First-principles data

| formula | space group | theory | mean atomic volume [Å³/atom] | observed |
|---|---|---|---|---|
| B4S6Cl4 | P1 | r2SCAN+D4 | 24 | - |
| Na3ScI2Br4 | C2/c | r2SCAN+rVV10 | 31 | - |
| Mg3NiO4 (magnesium nickel oxide) | I4/mmm | r2SCAN+U | 9 | - |
| Cs2AuBr (cesium gold bromide) | R-3m | r2SCAN+rVV10 | 46 | - |
| CsBaCl3 (cesium barium chloride) | Cmcm | r2SCAN+rVV10 | 37 | - |
| Cs2AgAuO2 | Imm2 | r2SCAN | 27 | - |
| KOH·4H2O | Cmm2 | r2SCAN+rVV10 | 8 | KH9O5 (P21/c): volume = 9.34 Å³/atom (diffraction) |
| SrMg2P2 | P-3m1 | r2SCAN | 23 | - |